Calculations on the (010) face of monoclinic ordered InGa$_{0.5}$Al$_{0.5}$Se$_3$ (C2/c, monoclinic) (8.2 Å film) with r²SCAN yield a surface energy of 0.23 J/m².
Calculations on the point defect S$_\text{Se}$ in orthorhombic ordered PbSe$_{0.5}$Te$_{0.5}$ (Pmm2, orthorhombic) (1 in 8) with HSE yield a calculated widest gap near the Fermi level of 0.871 eV and a calculated gap between filled and empty levels of 0.871 eV. In the lab, undoped PbSe0.5Te0.5 (alloy, Fm-3m) shows a band gap of 0.3 eV (300 K, optical gap).
With HSE, we obtain for a nanosheet of monoclinic Cl$_6$Mg$_2$Mn (C2/m, monoclinic) (2 layers) an ionization potential of 7.86 eV.
With DFT-LDA, we obtain for monoclinic ordered ZnS$_{0.125}$Se$_{0.5}$Te$_{0.375}$ (Pm, monoclinic) a calculated widest gap near the Fermi level of 0.349 eV and a calculated gap between filled and empty levels of 0.349 eV.